We ran PBE+D3, Reuss's bound, as under hydrostatic pressure on calcite CaCO3 (R-3c) and found that its bulk modulus B0 is 75 GPa. When it is measured, the bulk modulus is 74.8 GPa (calcite, isotropic polycrystal average).

When LiN3 (C2/m, #12) is calculated with PBE0, the bulk modulus B0 is 35 GPa. As measured, LiN3 (C2/m) has a bulk modulus of 19.1 GPa (equation of state).

When EuB6 (Pm-3m) is calculated with r2SCAN+rVV10, the bulk modulus B0 is 160 GPa. As measured, EuB6 (Pm-3m) has a bulk modulus of 157 GPa (single crystal, 298 K, X-ray compression).

We ran DFT (LDA) on crocoite (PbCrO4) and found that its bulk modulus B0 is 62 GPa. When it is measured, the bulk modulus is 57 GPa (powder, 295 K, X-ray diffraction in a diamond cell).

When K2Ca(CO3)2 (R-3m) is calculated with rVV10, the bulk modulus B0 is 56 GPa. Experimentally, it has a bulk modulus of 48.8 GPa (single crystal, 298 K, single-crystal synchrotron XRD in helium to 6 GPa).

When jadarite (NaLiHSiB3O8) is calculated with DFT-PBE, the bulk modulus B0 is 53 GPa.

When PbF2 (Fm-3m) is calculated with LAK, the bulk modulus B0 is 75 GPa. As measured, it has a bulk modulus of 60.7 GPa (β).

We ran DFT-r2SCAN on Cs2AgBiCl6 double perovskite and found that its bulk modulus B0 is 28 GPa.